Computed values

Compound; Space group; Method; Computed Eg [eV]; observed
SrZnHf2O6; R3, no. 146; HSE06 hybrid DFT; 5.23; -
RbAg5Te3; P4/mmm; HSE06 hybrid DFT; 0.00; -
LiBeBO3; Cc; HSE06 hybrid DFT; 8.58; -
Ba3SbBr3; Pm-3m; HSE06 hybrid DFT; 1.55; -
double perovskite Ba2CoWO6; -; r2SCAN+U; 2.71; optical gap 2.32 eV (powder, surface photovoltage at room temperature)
fergusonite LuNbO4; C2/c, no. 15; DD-r2SCANH with spin-orbit coupling; 6.07; -
ZrBeSi; I4_1md, no. 109; r2SCAN meta-GGA; 0.00; -
NaLi3Cl4; P-43m; GGA-PBE; 5.49; -
Ag2CdSnTe4; I-42m, no. 121; HSE06 hybrid DFT; 0.59; -
CsAgF4; C2/m, no. 12; HSE06 hybrid DFT; 3.62; -
BiTiS2; P6_3/mmc, no. 194; r2SCAN meta-GGA; 0.00; -
Ag2V2O7; C2/m, no. 12; r2SCAN meta-GGA; 0.52; -